DFT results

Calculations on Ta2O5 in Pmm2 (+1% biaxial strain in the (001) plane) with SevenNet-0 (machine-learned potential) (remark: doubtful) yield a volume per atom of 12.9 Å³ per atom. Experiment gives unstrained Ta2O5 (Pmmm) a volume of 12.73 Å³/atom (diffraction). With PBE+D3(BJ), we obtain for Mg5Sn2O7 in C2/m (on the lattice of Mg5Zn2O7) an electron band mass of 0.46 m₀. Calculations on AlNbRu6 in P4/mmm (+2.4% biaxial strain in the (001) plane) with PET-OMat-S (machine-learned potential) yield a strain energy per atom of 10.29 meV atom⁻¹ and a mean in-plane stress σ_∥ (positive = tensile) of 4.765 GPa. Calculations on W4Se5Te3 in P3m1 (under uniaxial strain of -1.5% in the [1-100] direction) with PBE+D3(BJ) (remark: doubtful: the gap is so narrow that the bands may be inverted) yield an electron band mass of 0.56 m₀. With BLYP, we obtain for Ti3WIrCu5 in Amm2 a formation enthalpy of -0.10 eV per atom. With rev-vdW-DF2, we obtain for TaCrS4 in P-6m2 (under 0.5 GPa pressure) a lattice parameter along the a axis of 3.187 Å, a cell parameter along the c axis of 11.95 Å, a density of 5.707 g/cm³, an average nearest-neighbor distance ⟨d_NN⟩ of 2.387 Å, a min. Cr–1NN distance of 2.328 Å and a distance from Cr to its farthest first-shell neighbor of 2.328 Å. With HSE06, we obtain for In2PAs in P-4m2 a theoretical minimum direct band gap of 0.443 eV. Calculations on In3Ag2Au in Amm2 (under uniaxial strain of +2% in the [100] direction) with LDA yield a volume per atom of 19.4 Å³ per atom. With PBEsol, we obtain for Ti2Sc2O7 in Fd-3m a bulk elastic modulus of 206 GPa. With PBE+D3(BJ), we obtain for SiAsCl in Ima2 an electron band mass of 0.61 m₀. With PBE, we obtain for NbTaHfN3 in P3m1 a volume per atom of 11.2 Å³ per atom. With PBEsol, we obtain for TiGaSb in Fdd2 (+0.75% shear strain between [001] and [010]) a mean density of states in a window of roughly ±0.2 eV centred on E_F of 0.387 states/eV per atom, a strain energy per atom of 0.162 meV atom⁻¹ and a shear stress τ of 0.384 GPa. With PBEsol, we obtain for Ti3SrBa2O9 in Cmmm (under uniaxial strain of -1.2% in the [100] direction) a strain energy per atom of 1.748 meV atom⁻¹ and a uniaxial stress (tension positive) of -3.582 GPa. With GFN1-xTB (tight binding), we obtain for HfSi5N8 in R-3m (remark: without LO-TO splitting) a top zone-centre optical mode of 759 cm^-1. With PBE+D3(BJ), we obtain for ReSnS4 in P-6m2 a volume per atom of 19.6 Å³ per atom. With PBE+D3(BJ), we obtain for Ga3InSe4 in P3m1 (remark: without LO-TO splitting) a top zone-centre optical mode of 297 cm^-1. Calculations on CoPtAl2 in P4/mmm with optB86b-vdW yield a magnetization M of 0.19 Bohr magnetons per atom. With rev-vdW-DF2, we obtain for SnVS2Se2 in P3m1 (+0.8% equibiaxial strain in (0001)) a magnetization M of 0.17 Bohr magnetons per atom. With SevenNet-l3i5 (machine-learned potential), we obtain for CeB6 in Pm-3m (ε = +1% along [111], all other strain components zero) (remark: without LO-TO splitting) a top zone-centre optical mode of 1345 cm^-1. Experiment gives unstrained CeB6 (Pm-3m) a highest zone-centre phonon of 1271 cm⁻¹ (single crystal, 300 K, Raman scattering). With r2SCANh, we obtain for TiSi4C5 in R3m a theoretical minimum direct band gap of 2.377 eV. With PBEsol, we obtain for O3-ScNaO2 in R-3m a volume per atom of 11.6 Å³ per atom. In the lab, it shows a volume of 11.77 Å³/atom (diffraction). Calculations on ReAgS4 in I41/amd with PBE yield a density of 4.381 g/cm³, an average nearest-neighbor distance ⟨d_NN⟩ of 2.218 Å, a lattice parameter along the a axis of 7.668 Å, a cell parameter along the c axis of 10.89 Å and an avg. NN distance at the Ag site (4 neighbors) of 2.550 Å. With GFN1-xTB (tight binding), we obtain for Al2Ga3InAs6 in P3m1 (+0.5% equibiaxial strain in (11-20)) a volume per atom of 23.6 Å³ per atom. Calculations on Na2Br3 in R-3c with PBE+D4 (remark: doubtful: it includes the strain energy of another functional's geometry) yield a formation enthalpy of -1.25 eV per atom.